First-principles data

triniobium octachloride (Nb3Cl8) (space group P-3m1) / DFT-LDA (remark: doubtful: it includes the strain energy of another functional's geometry) / E_f: -1.60 eV per atom; vs expt.: formation enthalpy = -1610 kJ/mol, or -1.52 eV/atom (Nb3Cl8 type)
W3Si4Ge2 (space group Fmm2) / GGA-PBE / E_f: -0.18 eV per atom
Ti2Pd3Si2 (space group R3m) / PW91 (remark: doubtful: it includes the strain energy of another functional's geometry) / E_f: -0.56 eV per atom
Au4NI (space group I-4m2) / r²SCAN / E_f: 0.55 eV per atom
TiSnSe4 (space group P2/m) / DFT-LDA (remark: doubtful: it includes the strain energy of another functional's geometry) / E_f: -0.72 eV per atom
Ti2HfCN2 (space group Imm2) / r²SCAN / E_f: -1.66 eV per atom
tetragonal thallium indium ditelluride / GGA-PBEsol / E_f: -0.33 eV per atom
Ge4S3Se5 (space group C2) / PET-OMat-S (machine-learned potential) / E_f: -0.28 eV per atom
La3YO4I4 (space group I4mm) / SevenNet-l3i5+D3(BJ) (machine-learned potential) / E_f: -2.98 eV per atom
ordered Si0.5Sn0.5 (space group Pmm2) / PET-OMat-S (machine-learned potential) / E_f: 0.16 eV per atom
Ca4Bi2O (space group I4/mmm) / GGA-PBE (remark: doubtful: it includes the strain energy of another functional's geometry) / E_f: -1.58 eV per atom
Ti2GeO6 (space group C2) / SCAN (remark: doubtful: it includes the strain energy of another functional's geometry) / E_f: -2.74 eV per atom
Al2SeS (space group R3m), sheet, 1 layer / PET-OMat-S (machine-learned potential) (remark: doubtful: it includes the strain energy of another functional's geometry) / E_f: -0.78 eV per atom
TiTaNbC3 (space group I4mm) / r2SCAN+rVV10 (remark: doubtful: it includes the strain energy of another functional's geometry) / E_f: -0.83 eV per atom
boron nitride (BN) (space group P-6m2) / DFT-LDA (remark: doubtful: it includes the strain energy of another functional's geometry) / E_f: -1.53 eV per atom; vs expt.: BN (hexagonal, P63/mmc): formation enthalpy = -60.7 kcal/mol, or -1.32 eV/atom (298 K, combustion calorimetry)
LaY2AlO6 (space group Cmc2_1) / GGA-PBEsol / E_f: -3.52 eV per atom
orthorhombic dimolybdenum carbide / GGA-PBE / E_f: -0.19 eV per atom; vs expt.: formation enthalpy = -52.3 kJ/mol (orthorhombic, 298 K)
Sb4Se3Te3 (space group Cm), sheet, 1 layer / DFT-LDA / E_f: -0.09 eV per atom
TaNbN2 (space group Amm2) / PW91 (remark: doubtful: it includes the strain energy of another functional's geometry) / E_f: -1.15 eV per atom
ordered PdCd1.5Hg0.5Al (space group Pm) / MACE-MPA-0 (machine-learned potential) / E_f: -0.24 eV per atom
thortveitite-type yttrium disilicate / GGA-PBE / E_f: -3.26 eV per atom
CoPt (space group Pmma) / AM05 (remark: doubtful: it includes the strain energy of another functional's geometry) / E_f: -0.06 eV per atom; vs expt.: CoPt (P4/mmm): formation enthalpy = -25 kJ/mol (thermochemical compilation)
ordered SnS0.5Se1.5 (space group P2/m) / PBE+D3(BJ) / E_f: -0.40 eV per atom
Co3AlFe2 (space group P-3m1) / GGA-PBE / E_f: -0.26 eV per atom